r2SCAN gives Ga2Al4As5P (P3m1) a V/N of 22.4 A^3/atom.

r2SCAN gives Ba2AgAuTe2F2 (P-4m2) a V/N of 24.7 A^3/atom.

MACE-MPA-0 (machine-learned potential) gives LuGaO3 (Pm-3m) a V/N of 11.0 A^3/atom.

LDA predicts that defect chalcopyrite CdAl2Se4 (I-4) has a V/N of 24.5 A^3/atom. In experiments on it, the volume is 25.20 Å³/atom (diffraction).